Computed values

PW91 gives tantalum pentoxide (010) (Pmmn) (6.6 Å thick) an ionization energy of 5.4 eV.
HSE06@PBE gives GaAl2Sb2As (100) (Imm2) (6.4 Å thick) an ionization energy of 5.3 eV.
HSE06@PBE predicts that Cd2ZnTe3 (11-20) (P3m1) (4.6 Å thick) has an ionization energy of 5.9 eV.
PBE predicts that a 2D sheet of HfSSe (P3m1) (N = 3 layers) has an ionization energy of 5.7 eV.
HSE06 predicts that a sheet of orthorhombic GeS (Pnma) (4 layers) has an ionization energy of 5.3 eV. As measured, GeS (orthorhombic (GeS-type, Pnma)) has an ionisation energy of 5.7 eV (photoemission).
HSE06 predicts that a 2D sheet of TiZrSnS6 has an ionization energy of 6.9 eV.
PBEsol predicts that rock-salt potassium chloride (001) (18.7 Å thick) has an ionization energy of 6.3 eV. Experimentally, KCl (Fm-3m) has an ionisation energy of 8.6 eV (slow-electron absorption).
optB86b-vdW gives a 2D sheet of GeSSe (remark: doubtful) an ionization energy of 6.1 eV.
revPBE predicts that a (001) slab of lead selenide (approximately 9 Å thick, with Ba on the outermost Pb sites) has an ionization energy of 3.6 eV.
PBEsol predicts that the (110) surface plane of galena (lead sulfide) (Fm-3m) (12.5 Å thick) has an ionization energy of 4.5 eV. Measurements on PbS (Fm-3m) find an ionisation energy of 5 eV (photoemission threshold).
HSE06@PBE predicts that SiGe2N4 (010) (P21/m) (4.5 Å thick) has an ionization energy of 6.8 eV.
PBEsol predicts that InAlGa2P4 (010) (Cm) (4.0 Å thick) has an ionization energy of 5.8 eV.